Simulation summary

| Formula | Symmetry | Case | Theory | Remark | Formation energy [eV/atom] | experiment |
|---|---|---|---|---|---|---|
| Td-WSe2 | Pmn21 | sheet, 1 layer | rev-vdW-DF2 | doubtful: it includes the strain energy of another functional's geometry | -0.38 | - |
| ordered In0.6Ga0.4P0.4As0.6 | R3m, rhombohedral | - | MACE-MPA-0+D3(BJ) (machine-learned potential) | - | -0.21 | - |
| ordered W0.5Mo0.5Te2 | - | sheet | optB88-vdW | doubtful: it includes the strain energy of another functional's geometry | -0.07 | - |
| Ga5N2SbAs2 | P1, triclinic | - | PBEsol | - | -0.19 | - |
| InGa2Al3As5P | Cm, monoclinic | - | r2SCAN | - | -0.52 | - |
| anti-CdI2-type dititanium oxide | - | - | SevenNet-l3i5 (machine-learned potential) | - | -1.84 | - |
| beta-MgCl2 | P-3m1 | - | r2SCAN+rVV10 | doubtful: it includes the strain energy of another functional's geometry | -2.21 | MgCl2 (R-3m): formation enthalpy = -641.7 kJ/mol (298 K, reviewed thermochemical data) |
| strontium sulfite | P2_1/m, monoclinic | - | SevenNet-l3i5 (machine-learned potential) | - | -2.17 | SrSO3 (phase not stated): formation enthalpy = -1177 kJ/mol (298 K) |
| ordered W0.4Mo0.6 | C2/m, monoclinic | - | LDA | doubtful: it includes the strain energy of another functional's geometry | 0.02 | - |
| rutile-type zirconia | - | - | PBE | - | -3.45 | ZrO2 (α, P21/c): formation enthalpy = -1097.5 kJ/mol (298 K) |
| Hf3TiO8 | C222 | - | LAK | doubtful: it includes the strain energy of another functional's geometry | -3.80 | - |
| ordered In0.5Ga0.5S0.5Se0.5 | R3m, rhombohedral | - | r2SCAN+D3(BJ) | doubtful: it includes the strain energy of another functional's geometry | -0.70 | - |
| GaAl3PAs3 | R3m | - | PBE+D3(BJ) | doubtful: it includes the strain energy of another functional's geometry | -0.43 | - |
| dimolybdenum nitride | R-3m, rhombohedral | - | LDA | - | -0.54 | Mo2N (phase not stated): formation enthalpy = -19.5 kcal/mol (298.15 K, combustion calorimetry) |
| ordered Ba0.5Ca0.5Pd2As2 | I4/mmm, tetragonal | - | r2SCAN | - | -0.79 | - |
| BN | P-6m2 | - | LDA | - | -1.57 | BN (hexagonal, P63/mmc): formation enthalpy = -252.3 kJ/mol (298 K) |
| VGaO3 | R-3, rhombohedral | - | PBEsol | - | -2.09 | - |
| ordered Nb0.25Ta0.75Se2 | C2/m, monoclinic | - | PBEsol | - | -0.65 | - |
| YScTa2O8 | P1 | - | MACE-MPA-0 (machine-learned potential) | - | -3.33 | - |
| InBP2 | R3m, rhombohedral | - | LDA | - | 0.13 | - |
| pyrite-type iridium disulfide | - | - | PET-MAD-S 1.6 (machine-learned potential) | - | -0.44 | IrS2 (Pnma): formation enthalpy = -138 kJ/mol |
| ordered Hf0.5Ti0.5Si2 | F222, orthorhombic | - | PBEsol | doubtful: it includes the strain energy of another functional's geometry | -0.61 | - |
| Si3Ge | Imm2 | - | LDA | doubtful: it includes the strain energy of another functional's geometry | 0.03 | - |
| Ta2NbMoCo12 | Imm2, orthorhombic | - | PBE | - | -0.18 | - |
| Hf2Ta3C5 | I4/mmm, tetragonal | - | MACE-MPA-0 (machine-learned potential) | - | -0.82 | - |
| ScBiO2Se | Cmcm | - | SevenNet-0 (machine-learned potential) | - | -1.96 | - |
| B4N3P | Cm, monoclinic | - | PET-OMat-S (machine-learned potential) | - | -0.64 | - |
| LaLuAl2O6 | R3, rhombohedral | - | PBE+D3(BJ) | doubtful: it includes the strain energy of another functional's geometry | -3.31 | - |
| silver lanthanum tungstate | C2/m, monoclinic | - | PBEsol | - | -2.29 | - |
| VReSi4 | C2/m, monoclinic | - | PBEsol | doubtful: it includes the strain energy of another functional's geometry | -0.54 | - |
| W2MoReS8 | Pmm2, orthorhombic | - | LDA | doubtful: it includes the strain energy of another functional's geometry | -0.91 | - |
| ordered GaP0.4As0.4Sb0.2 | R3m, rhombohedral | - | LDA | doubtful: it includes the strain energy of another functional's geometry | -0.26 | - |